Computed values

According to r²SCAN+rVV10, LiBeSb (#186) has a calculated bandgap of 1.1 eV.

According to r2SCAN, a neutral Fe vacancy in L12 FePt3 (Pm-3m) has a net moment change per monovacancy (ΔM_vac) of 4.97 μ_B.

At the r2SCAN level, CoO2 (#87) shows an average volume per atom of 10 Å³ per atom. In experiments on CoO2 (Cm), the volume is 10.12 Å³/atom (diffraction).

At the PBEsol level, LaFe2Si2 (#139) shows a B0 of 127 GPa.

According to r2SCAN, MoFe31Pd32 (I4/mmm) has a B0 of 179 GPa.

According to r2SCAN, TaCoNi2 (Amm2) has an average volume per atom of 12 Å³ per atom.

At the r2SCAN level, Li3Al4O7(OH) (#1) (spin polarisation off) shows an average volume per atom of 10 Å³ per atom.

According to r2SCAN, eta-Hf3N2 has a crystal elongation from the Wulff construction of 1.12, an equilibrium morphology flatness of 1, a percentage of total facet area from the dominant form in the equilibrium morphology of 90.8 %, a weighted surface energy of the Wulff shape of 1.87 J/m^2, an E_f of a 5 nm nanoparticle of -1.376 eV/atom and a Wadell sphericity of the Wulff polyhedron of 0.84.

According to r2SCAN, the (10-10) surface of MnPd5 (P-62m) has a γ_surf of 1.8 J/m^2.

According to r²SCAN+U, Mg30CoVO32 (#123) has a ρ_calc of 3.75 g/cc and a decomposition energy (negative if stable) of 18 meV/atom.

According to r2SCAN, the (110) surface of LiMgSbO4 (Imma) has a γ_surf of 1.1 J/m^2.

At the r2SCAN level, a neutral vacancy on the Se sublattice in TlAgCd2Se4 (#121) shows a net moment change per monovacancy (ΔM_vac) of 0.00 μ_B.